DFT results

crystal; symmetry; functional; result; experiment
Au2Pb; Fd-3m; GGA-PBE; "crystallographic density D_x 14.94 g/cm^3; average nearest-neighbour interatomic distance 3.035 Å; a-axis length 8.116 Å; mean bond length between the Pb site and its 16 nearest neighbours 3.402 Å"; a = 7.926 Å (cubic)
C₂NbSiTa₂; P3̄m1, No. 164; GGA-PBEsol; "crystallographic density D_x 10.90 g/cm^3; average nearest-neighbour interatomic distance 2.267 Å; a-axis length 3.099 Å; lattice parameter c 9.291 Å; mean bond length between the Nb site and its 6 nearest neighbours 2.227 Å"; -
HgLaTe₂; R3̄m, No. 166; GGA-PBE; "crystallographic density D_x 6.904 g/cm^3; average nearest-neighbour interatomic distance 3.264 Å; a-axis length 4.628 Å; lattice parameter c 23.14 Å; mean bond length between the Hg site and its 6 nearest neighbours 3.361 Å"; -
WSe₃ (tungsten triselenide); P6/mmm, No. 191; GGA-PBEsol; "crystallographic density D_x 5.497 g/cm^3; average nearest-neighbour interatomic distance 2.450 Å; a-axis length 9.510 Å; lattice parameter c 4.869 Å; mean bond length between the Se site and its 2 nearest neighbours 2.455 Å"; -
SnCdSSe; R3m; GGA-PBEsol; "crystallographic density D_x 4.731 g/cm^3; average nearest-neighbour interatomic distance 2.635 Å; a-axis length 4.109 Å; lattice parameter c 24.64 Å; mean bond length between the Sn site and its 4 nearest neighbours 2.903 Å"; -
AgCo7O8; R-3m; GGA-PBE; "crystallographic density D_x 6.925 g/cm^3; average nearest-neighbour interatomic distance 2.021 Å; a-axis length 5.832 Å; mean bond length between the Ag site and its 6 nearest neighbours 2.377 Å"; -
HgY; Pm3̄m, No. 221; GGA-PBEsol; "crystallographic density D_x 9.759 g/cm^3; average nearest-neighbour interatomic distance 3.175 Å; a-axis length 3.666 Å; mean bond length between the Y site and its 8 nearest neighbours 3.175 Å"; a = 3.682 Å (diffraction)
HfN; P63/mmc; GGA-PBEsol; "crystallographic density D_x 14.10 g/cm^3; average nearest-neighbour interatomic distance 2.248 Å; a-axis length 3.120 Å; lattice parameter c 5.379 Å; mean bond length between the Hf site and its 6 nearest neighbours 2.248 Å"; HfN (Fm-3m): density 13.8 g/cm³
As₃F₃Ga₄; C2, No. 5; GGA-PBE; "crystallographic density D_x 4.715 g/cm^3; average nearest-neighbour interatomic distance 2.114 Å; a-axis length 11.52 Å; length of lattice vector b 6.045 Å; lattice parameter c 6.218 Å; β (conventional cell) 114.2 deg"; -
AlAsIn₃N₃; Pm, No. 6; GGA-PBEsol; "crystallographic density D_x 5.884 g/cm^3; average nearest-neighbour interatomic distance 2.091 Å; a-axis length 5.596 Å; length of lattice vector b 3.499 Å; lattice parameter c 7.042 Å; β (conventional cell) 91.92 deg"; -
BNb₄O₂P; P3̄m1, No. 164; GGA-PBE; "crystallographic density D_x 7.224 g/cm^3; average nearest-neighbour interatomic distance 2.302 Å; a-axis length 3.122 Å; lattice parameter c 12.13 Å; mean bond length between the O site and its 6 nearest neighbours 2.348 Å"; -
V2W2SSe7; P3m1; PBE+D3(BJ); "crystallographic density D_x 7.600 g/cm^3; average nearest-neighbour interatomic distance 2.484 Å; a-axis length 3.265 Å; lattice parameter c 24.96 Å; mean bond length between the V site and its 6 nearest neighbours 2.472 Å"; -